Simulation summary

Rb2Lu2HfO6 [Cm] by DFT-HSE06 -> computed energy gap 5.5 eV
tetragonal germanium phosphide by PBEsol with the coupling to phonons -> γ 1.29 mJ/(mol K²)
Cs2Li2ZrPo4 [C2/m] by DFT-r2SCAN -> net magnetic moment μ 0.0 Bohr magnetons per atom
CdI2-type hafnium disulfide by DFT-HSE06 -> computed energy gap 1.9 eV; vs observed: band gap = 1.96 eV (1T octahedral layered)
Hg2Ti2O(PO4)2 [I4/m] by r²SCAN+rVV10 -> formation energy -2.4 eV per atom
Ce2SbON [I-4m2] by DFT-HSE06 -> computed energy gap 0.3 eV
BaRhH [P4/mmm] by r²SCAN+rVV10 -> transport spin polarization (negative if minority spins dominate) 0.0 %, √⟨v_F²⟩ 4.13 10⁵ m/s, lowest plasma frequency ωp along any direction 0.74 eV, ρλ product 157.8 10⁻¹⁶ Ω m², minimum ρλ over the transport axes 124.2 10⁻¹⁶ Ω m², ρ × λ (worst-case axis) 343.5 10⁻¹⁶ Ω m²
Cs2AgBiBr6 [I4/m] by r²SCAN+rVV10 -> effective mass of electrons 0.33 m_0
LaPSeS3 [I41cd], share: 18 by r²SCAN0 with 18% exact exchange -> band gap Eg calculated with the r2SCAN0 hybrid functional at 18% Fock exchange 3.58 eV
LiBaGe2 [Pnma] by r²SCAN+rVV10, from the Fermi surface -> average Drude plasma frequency 2.91 eV
bismuth zinc titanate (Bi2ZnTiO6) [I4mm] by DFT-r2SCAN -> formation energy -1.9 eV per atom
SrMgH4 [Cmc21] by r²SCAN+rVV10, averaged at 300 K -> average effective mass of holes 0.89 m_0